We ran r2SCAN+D3(BJ)-ATM on AuBr3 (P-1) (P = 1.5 GPa) and found that its calculated Eg is 0.81 eV.

We ran hybrid DFT (HSE06) on MnIr2Al3 (P4/mmm) (remark: doubtful: it relaxed to a cell whose proportions differ from the given one's by over 8%) and found that its density of electronic states g(E) within roughly 0.2 eV on either side of the Fermi level is 0.241 states/eV per atom, its electron spin polarization in an energy window around EF is -53.17 %, its modulus of rigidity (Hill average) is 96.66 GPa, its VRH-averaged elastic modulus E is 237.4 GPa, its elastic modulus C11 is 361.3 GPa and its elastic modulus C12 is 74.78 GPa.

When Y3HfCu2 (P4/mmm) is calculated with DFT (PBEsol), the density of electronic states g(E) within roughly 0.2 eV on either side of the Fermi level is 0.897 states/eV per atom, the modulus of rigidity (Hill average) is 41.10 GPa, the VRH-averaged elastic modulus E is 104.2 GPa, the elastic modulus C11 is 128.6 GPa, the elastic modulus C12 is 42.89 GPa and the elastic modulus C13 is 52.35 GPa.

We ran DFT (PBEsol) on PbMgSnTe3 (Imm2) and found that its formation enthalpy is -0.48 eV/atom.

When CdZnGe2Sb4 (I-4) is calculated with DFT (r2SCAN), the atomic volume is 30.0 Å³ per atom.

When KNaH4N2 (Pm) is calculated with DFT (PBEsol), the Γ-point frequency of the computational cell's topmost phonon branch is 3375 cm⁻¹.

When half-Heusler LuNiSb (F-43m) (P = 12 GPa) is calculated with DFT (r2SCAN) (remark: without LO-TO splitting), the maximum zone-center phonon frequency (no LO-TO splitting) is 227 cm⁻¹.

We ran DFT (r2SCAN) on Ca2Cu2AsSb (P-6m2) (-2.4% biaxial strain in the (10-10) plane) and found that its atomic volume is 20.9 Å³ per atom.

When Cd3ZnSe4 (P3m1) (on the lattice of Cd3ZnS4) is calculated with DFT (r2SCAN), the average nearest-neighbor distance ⟨dNN⟩ is 2.471 Å and the mean distance between the selenium site and the 4 closest atoms is 2.498 Å.

When Zr4CoPd (P4/mmm) is calculated with rev-vdW-DF2, the density of electronic states g(E) within roughly 0.2 eV on either side of the Fermi level is 0.899 states/eV per atom, the electron spin polarization in an energy window around EF is -4.80 % and the max. atomic spin moment ms is 0.705 Bohr magnetons.

When Mg3ZnSe2Te2 (R3m) is calculated with B1WC, the calculated lowest direct bandgap is 2.248 eV.

When Cs3Li2Cl5 (Imm2) is calculated with DFT (PBEsol), the softest optical mode frequency at q = 0 (negative if unstable) is 33.50 cm⁻¹, the average ε∞ is 2.845 and the long-wavelength refractive index n∞ averaged over polarisation directions is 1.687.

When cubic perovskite SrFeO3 (+1.5% uniaxial strain parallel to [001]) is calculated with DFT (PBEsol), the atomic volume is 10.9 Å³ per atom.

When Pd7PtB4 (Cm) is calculated with DFT (r2SCAN), the formation enthalpy is -0.30 eV/atom.

We ran vdW-DF3-opt2 on Sc3As2 (R-3m) and found that its atomic volume is 22.4 Å³ per atom. Measurements on Sc3As2 (Pnma) find a volume of 20.49 Å³/atom (diffraction).

We ran SOGGA11 on V4Au (I4/m) (with the lattice vectors of Ta4Au) and found that its density of electronic states g(E) within roughly 0.2 eV on either side of the Fermi level is 1.484 states/eV per atom.

We ran HSE06+D3(BJ) on ZrTiSe4 (P2/m) (-3% strain along the [010] axis, no transverse cell relaxation) (remark: without LO-TO splitting) and found that its maximum zone-center phonon frequency (no LO-TO splitting) is 323 cm⁻¹.

We ran WC on Sr4Se2BrCl3 (Cm) and found that its calculated lowest direct bandgap is 3.427 eV.

We ran Tersoff (force field) on zinc-blende SiGe (+1.2% shear, axes [001] and [110]) (remark: without LO-TO splitting) and found that its maximum zone-center phonon frequency (no LO-TO splitting) is 450 cm⁻¹. Experimentally, Si0.5Ge0.5 (diamond-type random alloy, Fd-3m) has a highest zone-centre phonon of 490 cm⁻¹ (film, 300 K, Raman scattering).

We ran AM05 on La2Rh4ZnGe3 (P-4m2) (remark: doubtful: it includes the strain energy of another functional's geometry) and found that its formation enthalpy is -0.79 eV/atom.

When BiSbAs2 (R3m) (+1% strain along the [1-100] axis, no transverse cell relaxation) is calculated with r2SCAN+D3(BJ), the softest optical mode frequency at q = 0 (negative if unstable) is 44.69 cm⁻¹.

We ran DFT (r2SCAN) on Ta2WTi (Fm-3m) (on the lattice of Ta2WCu) (remark: without LO-TO splitting) and found that its maximum zone-center phonon frequency (no LO-TO splitting) is 246 cm⁻¹.

We ran mBJ on VInAsF6 (P3) (on the lattice of VInSbF6) and found that its magnetic moment is 0.33 μB per atom.

We ran DFT (r2SCAN) on In2Al2P3Sb (Cm) (with the lattice vectors of In2Al2As3Sb) and found that its average nearest-neighbor distance ⟨dNN⟩ is 2.513 Å and its mean distance between the phosphorus site and the 4 closest atoms is 2.556 Å.

When Ca3S2Te (P-3m1) is calculated with DFT (r2SCAN), the softest optical mode frequency at q = 0 (negative if unstable) is 96.12 cm⁻¹, the lattice thermal conductivity (κxx + κyy + κzz)/3 at room temperature is 6.031 W m⁻¹ K⁻¹, the lattice thermal conductivity perpendicular to the c axis at room temperature is 6.439 W m⁻¹ K⁻¹, the c-axis phonon thermal conductivity κph at room temperature is 5.213 W m⁻¹ K⁻¹ and the lattice thermal conductivity (κxx + κyy + κzz)/3 at room temperature with one isotope per element is 6.228 W m⁻¹ K⁻¹.

We ran DFT (r2SCAN) on Cd4TaNbN6 (C2) and found that its atomic volume is 14.7 Å³ per atom.

When TaIr (Pnma) is calculated with DFT (r2SCAN), the density of electronic states g(E) within roughly 0.2 eV on either side of the Fermi level is 0.412 states/eV per atom.

We ran PBEsol+DMFT on V2WB6 (R-3m) and found that its calculated Eg is 0.00 eV.

We ran DFT (LDA) on Ca4PoTe3 (Pm-3m) and found that its bulk modulus is 43 GPa.

We ran CHGNet 0.3.0 (machine-learned potential) on OsAlO4 (P21/c) and found that its atomic volume is 10.2 Å³ per atom.

We ran DFT (PBEsol) on CaPdAg4 (F-43m) (+0.5% (111) biaxial strain) and found that its softest optical mode frequency at q = 0 (negative if unstable) is 35.73 cm⁻¹.

We ran DFT (r2SCAN) on n = 2 Ruddlesden–Popper Sr3Ti2O7 (-1.6% (001) biaxial strain) and found that its atomic volume is 12.6 Å³ per atom. Experiment gives unstrained Sr3Ti2O7 (I4/mmm) a volume of 12.92 Å³/atom (diffraction).